With PET-OMat-S (machine-learned potential), we obtain for ordered AlP₀.₇₅As₀.₂₅ (Cm, no. 8) (remark: without LO-TO splitting) a highest phonon wavenumber at q = 0 (without LO–TO splitting) of 423 cm⁻¹. With SevenNet-0 (machine-learned potential), we obtain for Li₆NBr₃ (Fm-3m, no. 225) (at 12 GPa) (remark: without LO-TO splitting) a highest phonon wavenumber at q = 0 (without LO–TO splitting) of 793 cm⁻¹. With PBEsol, we obtain for rhombohedral barium titanate ((0001) biaxial strain, ε = +3%) (remark: without LO-TO splitting) a highest phonon wavenumber at q = 0 (without LO–TO splitting) of 516 cm⁻¹. Measurements on unstrained BaTiO3 (R3m) find a highest zone-centre phonon of 522 cm⁻¹ (single crystal, Raman scattering). Calculations on 4H-germanium (P6₃/mmc, no. 194) with PW91 (remark: without LO-TO splitting) yield a highest phonon wavenumber at q = 0 (without LO–TO splitting) of 274 cm⁻¹. Experiment gives Ge (diamond, Fd-3m) a highest zone-centre phonon of 300.7 cm⁻¹ (single crystal, 298 K, Raman scattering).